First-principles data

With DFT-LDA, we obtain for a sheet of Hf3TiSe8 [R-3m] (1 layer) (remark: doubtful: the gap is so narrow that the bands may be crossed or inverted) a calculated minimum direct band gap of 0.077 eV. With HSE, we obtain for the Ag₂HgGeSe₂Te₂(110) surface [Fmm2] (12.3 Å thin film) (remark: doubtful: the cells may differ in a second way, such as a distortion that only some of them made, so their differences needn't come from the stated change) a calculated minimum direct band gap of 1.311 eV. Calculations on a (100) surface slab of YAl₃O₆ (slab thickness of about 10 Å, indexed in the ordered cell, Al atoms nearest the surface replaced with Lu) with HISS yield a calculated minimum direct band gap of 1.938 eV. Calculations on the Sr₂CdPAs(110) surface [Cmc2₁] (12.6 Å thin film) with HISS+SOC yield a calculated minimum direct band gap of 1.301 eV. With HSE06+D3, we obtain for a two-dimensional (2D) nanosheet of Nb₂W₂O₁₁ [R3̄m] (2L) a calculated minimum direct band gap of 3.805 eV. Calculations on the (001) surface of NaAsS2 [C2/c] (13.7 Å film) with r²SCAN yield a calculated minimum direct band gap of 1.326 eV. Measurements on bulk NaAsS2 (P21/c) find a band gap of 2.23 eV. With HSE06+D3, we obtain for a sheet of Ga2TeS [P-3m1] (2 layers) a calculated minimum direct band gap of 1.562 eV and a m_h* (harmonic average over directions) of 0.182 m0. With HSE, we obtain for the Pb₆S₂SeTe₃(010) surface [C2/m] (13.2 Å thin film) a calculated minimum direct band gap of 1.545 eV. Calculations on the Cs₂Y₂S₃Te(112̄0) surface [P3m1] (8.3 Å thin film) with HSE yield a calculated minimum direct band gap of 2.850 eV. With HSEsol, we obtain for the Ba₂MgBi₂(100) surface [Cmc2₁] (5.0 Å thin film) a calculated minimum direct band gap of 1.413 eV. With HSE06+D3(BJ), we obtain for Hf₃SnS₈ [P2/m] a calculated minimum direct band gap of 2.092 eV and a m_h* (harmonic average over directions) of 0.950 m0. Calculations on CsRbTlSb [Imm2] with HSEsol yield a calculated minimum direct band gap of 0.976 eV.